First-principles data

| Crystal | Space group | Case | Theory | Remark | Result | experiment |
|---|---|---|---|---|---|---|
| tetragonal Mn2CaBaO5 | P4/mmm | - | r²SCAN | not the ground state | lattice parameter a 3.873 Å; unit cell dimension c 7.527 Å | - |
| CdHg2SeTe2 | I-4m2 | - | r²SCAN | - | lattice parameter a 4.571 Å; unit cell dimension c 19.17 Å | - |
| monoclinic Sn8Si7C | Cm | neutral H interstitial (H_i), 48-site supercell, all Δμ = 0 relative to the elemental phases | PET-OMat-S (machine-learned potential) | - | defect formation energy 0.80 eV | - |
| CaYCuSTe2 | Cmcm | - | vdW-DF2 | - | calculated widest band gap in the vicinity of the Fermi level 0.621 eV; calculated HOMO-LUMO energy gap ΔEHL 0.621 eV | - |
| (10-10) hexagonal PtTi6Ge2 surface | P-62m | 18.6 Å thick film | GAM | - | work function Φ 3.90 eV | - |
| (10-10) rhombohedral ZnRh4Sc3 surface | R-3m | 3.8 Å thick film | HSE | - | calculated band gap 0.00 eV | - |
| tetragonal ZnPd2LaMg | I-4m2 | neutral antisite Mg on the Zn sublattice (Mg_Zn), 25-site supercell, all Δμ = 0 relative to the elemental phases | r2SCAN+SOC | doubtful: it includes the strain energy of another functional's geometry | defect formation energy 0.09 eV | - |
| (100) tetragonal Au2PtY surface | I4/mmm | 8.1 Å thick film | SOGGA | doubtful: it includes the strain energy of another functional's geometry | surface energy γ 1.71 J m-2 | - |
| orthorhombic Sc2AsPO8 | Amm2 | - | GGA-PBEsol | doubtful | directional harmonic mean hole mass ⟨1/mh*⟩⁻¹ 3.446 m_0 | - |
| (11-20) rhombohedral ZrHf3CN2 surface | R3m | 4.8 Å thick film | MACE-MPA-0 (machine-learned potential) | - | surface energy γ 2.27 J m-2 | - |
| NaSbS2 | - | (001) film, about 11 Å thick, with Tl for the outermost Na | GGA-PBEsol | - | conduction band minimum below the vacuum level 3.89 eV | - |
| rhombohedral InSe | - | Ir substitutional on In (Ir_In) (site 2 of 2), substitution level 1/14 | HSE | - | calculated widest band gap in the vicinity of the Fermi level 1.073 eV; calculated HOMO-LUMO energy gap ΔEHL 1.073 eV; total spin magnetic moment of the cell 2 μ_B; maximum spin magnetic moment on a single atom 1.006 μ_B | undoped InSe (R3m): band gap = 1.26 eV (300 K, Photoluminescence) |
| orthorhombic IrLa3O7 | Cmcm | - | MACE-MPA-0 (machine-learned potential) | - | mean atomic volume 14.7 A^3/atom | - |
| (010) monoclinic Y2MgF8 surface | C2/m | 10.5 Å thick film | r2SCAN+D3(BJ)+SOC | doubtful: it includes the strain energy of another functional's geometry | surface energy γ 0.86 J m-2 | - |
| monoclinic ZnCd5S2Se4 | Cm | neutral vacancy on the S sublattice (V_S) (site 1 of 2), cell size N_atoms = 36 | GGA-PBEsol | - | calculated widest band gap in the vicinity of the Fermi level 1.357 eV; calculated HOMO-LUMO energy gap ΔEHL 1.357 eV | - |
| tetragonal ordered Sc2Si0.5Ge0.5O5 | I-4m2 | - | MACE-MPA-0 (machine-learned potential) | - | bulk elastic modulus 153 GPa | - |
| ZrMo6P4 | P-6m2 | - | GGA-PBEsol | - | mean atomic volume 14.6 A^3/atom | - |
| cubic Sn4Cu3CaO12 | Im-3 | - | DD-r2SCANH | - | calculated widest band gap in the vicinity of the Fermi level 3.702 eV; calculated HOMO-LUMO energy gap ΔEHL 3.702 eV; maximum spin magnetic moment on a single atom 0.725 μ_B | - |
| (11-20) trigonal GePbC surface | P-3m1 | 3.9 Å thick film | r²SCAN | - | mean nearest-neighbour (NN) spacing 1.977 Å; slab thickness between the outermost nuclei 2.030 Å; minimum interatomic distance 1.832 Å | - |
| (001) orthorhombic Ni3Ti2 surface | Cmcm | 8.5 Å thick film | r²SCAN | - | mean nearest-neighbour (NN) spacing 2.415 Å; slab thickness between the outermost nuclei 6.517 Å; minimum interatomic distance 2.359 Å | - |
| tetragonal Cu4U2As5 | I4/mmm | - | DFT-LDA | - | density of states within about 0.4 eV of the Fermi energy 1.164 states/eV per atom; spin polarisation in the vicinity of the Fermi level 61.55 %; maximum spin magnetic moment on a single atom 1.529 μ_B | - |
| cubic AlNiIrZr | F-43m | - | PET-OMat-S (machine-learned potential) | without LO-TO splitting | ω_max(Γ) 266 cm⁻¹ | - |
| trigonal AlPSiS | P3m1 | - | PET-OMat-S+D3(BJ) (machine-learned potential) | - | bulk elastic modulus 42 GPa | - |
| Ti3VCN3 | R3m | (11-20) surface, 5.9 Å film | r2SCAN+D3(BJ) | - | density of states within about 0.2 eV of the Fermi energy 0.556 states/eV per atom | - |
| (010) orthorhombic Na2KP surface | Pmmn | 16.0 Å thick film | HSE12 | - | IP 2.98 eV | - |
| hexagonal Ti | P6/mmm | As substitutional (As_Ti) (11-fold site), substitution level 1/36 | GGA-PBEsol | - | substitution energy -1.50 eV | - |
| (001) orthorhombic Au3Sc surface | Pmmn | 14.9 Å thick film | rSCAN | doubtful: it includes the strain energy of another functional's geometry | surface energy γ 1.10 J m-2 | - |
| tetragonal TiZr2GeO8 | I-4 | Sb substitutional on Ge (Sb_Ge), substitution level 1/4 | PBE0 | - | calculated widest band gap in the vicinity of the Fermi level 3.173 eV; calculated HOMO-LUMO energy gap ΔEHL 1.870 eV; total spin magnetic moment of the cell 1 μ_B; maximum spin magnetic moment on a single atom 0.181 μ_B | - |
| CaLa2Te3 | P-3m1 | neutral La interstitial, 24-atom cell | HSE | - | density of states within about 0.4 eV of the Fermi energy 0.449 states/eV per atom | - |
| cubic Y2CaO4 | Fd-3m | - | HSE | - | calculated band gap 5.81 eV | - |
| tetragonal Pd2V5Ti | P-4m2 | Mo substitutional on Ti (Mo_Ti), substitution level 1/4 | r²SCAN | - | density of states within about 0.4 eV of the Fermi energy 1.191 states/eV per atom | - |
| tetragonal Pt2FeTa | I4/mmm | - | GGA-PBEsol | - | stiffness matrix element C12 231.1 GPa; stiffness matrix element C13 191.8 GPa; stiffness matrix element C33 445.2 GPa; stiffness matrix element C44 156.2 GPa; maximum spin magnetic moment on a single atom 2.300 μ_B; Hill-averaged Poisson ratio 0.287 | - |